First-principles data

Task: estimate the GFN1-xTB (tight binding) result for titanium (space group Fm3̄m).
Answer: V/N 18.4 Å³/atom
In experiments on Ti (P63/mmc), the volume is 17.66 Å³/atom (diffraction).

Q: What does r2SCAN meta-GGA give for La₅Lu₃Sb₈ (space group R3̄m)?
A: The theoretical VBM–CBM gap is 0.00 eV.

Task: estimate the DFT (PBEsol) result for Li2MgSiS4 (space group I-4) (-2% biaxial strain in the (001) plane).
Answer: theoretical smallest valence-to-conduction band gap at the same k-point 3.565 eV

Q: What does r²SCAN-L give for PdAu₃Ga₆ (space group P3m1) (on the lattice of PdAu3Sn6)?
A: The electronic DOS in a window of about ±0.2 eV centered on the Fermi energy is 0.482 states/eV per atom.

Q: What does WC give for Cu₃Ni (space group P4/mmm)?
A: The electronic DOS in a window of about ±0.2 eV centered on the Fermi energy is 0.577 states/eV per atom and the Fermi-surface average of v_F is 4.869 10⁵ m/s.

Task: estimate the MACE-MPA-0 (machine-learned potential) result for cesium metaniobate (space group R3m).
Answer: formation enthalpy -2.41 eV atom⁻¹

Q: What does PBEsol+D3 give for carbon dioxide (space group P4₂/mnm) (at 0.5 GPa)?
A: The frequency of the lowest Γ-point optical mode (negative values denote imaginary frequencies) is 105.9 1/cm.

Task: estimate the DFT (PBEsol) result for Mo₄Ru₆CoNi (space group Cm) (-1.5% uniaxial strain along [001]).
Answer: electronic DOS in a window of about ±0.4 eV centered on the Fermi energy 1.024 states/eV per atom, energy relative to the unstrained structure 3.156 meV per atom and axial stress under uniaxial loading (tensile positive) -4.849 GPa